First-principles data

| compound | space group | system | functional | remark | result | expt. |
|---|---|---|---|---|---|---|
| trigonal PbSi$_3$C$_4$ | P3m1, no. 156 | +0.75% uniaxial strain along [11-20] | PBE | without LO-TO splitting | ω$_{max}$(Γ) 875 1/cm | - |
| tetragonal In$_4$Sn$_3$Pb | I$\bar{4}$2m, no. 121 | - | RPBE | - | E$_f$ 0.08 eV/atom | - |
| monoclinic HfPt$_3$Si$_4$ | Pm, no. 6 | - | PBE | - | E$_f$ -0.56 eV/atom | - |
| brookite TiO2 | Pbca | -3% uniaxial strain along [001] | GFN1-xTB (tight binding) | - | V/N 9.5 Å³ per atom | unstrained TiO2 (Pbca): volume 10.72 Å³/atom (diffraction) |
| tetragonal ZnGeO$_2$ | P4/nmm, no. 129 | - | MACE-MPA-0 (machine-learned potential) | - | V/N 14.8 Å³ per atom | - |
| W3MoSe8 | Imm2 | -4.5% biaxial strain in the (010) plane | PET-OMat-S+D3(BJ) (machine-learned potential) | - | ΔE vs. the undeformed cell 59.83 meV/atom; average of the two in-plane principal stresses (tension taken as positive) -11.44 GPa | - |
| cubic Mg$_3$CdO$_4$ | Pm$\bar{3}$m, no. 221 | - | PBEsol | - | unit cell dimension a 4.395 Å; crystallographic density D$_x$ 4.875 g/cm3; average nearest-neighbour interatomic distance 2.198 Å; minimum first-shell coordination distance d$_{min}$ of Cd 2.198 Å; first-shell Cd bond distance (max.) 2.198 Å | - |
| monoclinic Sc$_3$B$_5$As$_8$ | Pm, no. 6 | on the lattice of Al3B5As8 | LDA | - | near-Fermi-level density of states (DOS, window half-width ≈ 0.4 eV) 0.344 states/eV per atom | - |
| cubic BaCaLuAsO$_6$ | F$\bar{4}$3m, no. 216 | - | MACE-MPA-0 (machine-learned potential) | without LO-TO splitting | ω$_{max}$(Γ) 748 1/cm | - |
| TaMoSe$_4$ | - | two-dimensional structure, +2% uniaxial strain in its plane, at right angles to a shortest lattice vector | LDA (VWN) | - | calculated band-gap energy 0.00 eV | - |
| orthorhombic TaV$_2$NbSi$_4$ | Pmmm, no. 47 | - | PBEsol | - | V/N 14.1 Å³ per atom | - |
| trigonal Ta$_4$TeSe$_7$ | P3m1, no. 156 | - | r2SCAN | - | near-Fermi-level density of states (DOS, window half-width ≈ 0.4 eV) 0.635 states/eV per atom | - |
| orthorhombic RbScHf$_2$O$_6$ | Amm2, no. 38 | at 5 GPa | PBE | doubtful | electron band mass 1.92 m_0 | - |
| KGeAsCl2 | P-6m2 | at 3 GPa | LAK | - | near-Fermi-level density of states (DOS, window half-width ≈ 0.2 eV) 0.888 states/eV per atom | - |
| GaP | - | two-dimensional structure | PW91 | without LO-TO splitting | ω$_{max}$(Γ) 438 1/cm | - |
| tetragonal Ta$_3$W$_3$N$_4$ | P4mm, no. 99 | +2.25% uniaxial strain along [001], other dimensions held | WC | - | near-Fermi-level density of states (DOS, window half-width ≈ 0.2 eV) 0.270 states/eV per atom | - |
| orthorhombic In$_2$GaAlN$_4$ | Ama2, no. 40 | - | PW91 | - | calculated band-gap energy 0.74 eV | - |
| rhombohedral MnFeCo$_3$Ni$_3$ | R$\bar{3}$m, no. 166 | -0.8% biaxial strain in the (0001) plane | SevenNet-0 (machine-learned potential) | - | ΔE vs. the undeformed cell 1.044 meV/atom; average of the two in-plane principal stresses (tension taken as positive) -1.899 GPa | - |
| GeSi7C8 | R3m | +0.8% biaxial strain in the (0001) plane | PBE | - | V/N 10.9 Å³ per atom | - |
| Cu | Fm-3m | - | r2SCAN | - | V/N 11.5 Å³ per atom | volume 11.79 Å³/atom (293 K, diffraction) |
| trigonal HgMnS$_2$ | P3m1, no. 156 | on the lattice of CdMnS2 | PBE | - | average nearest-neighbour interatomic distance 2.469 Å; Hg-site bond length averaged over the 4 nearest neighbours 2.564 Å | - |
| B$_2$PN | - | two-dimensional structure | HSE03 | - | electron affinity χ 2.85 eV | - |
| shandite (Ni$_3$Pb$_2$S$_2$) | - | - | PET-OMat-S (machine-learned potential) | - | V/N 18.2 Å³ per atom | volume 17.51 Å³/atom (diffraction) |
| trigonal MgGe$_2$Br$_6$ | P$\bar{3}$m1, no. 164 | - | HSE06 | - | calculated smallest valence-to-conduction band gap at the same k-point 3.126 eV | - |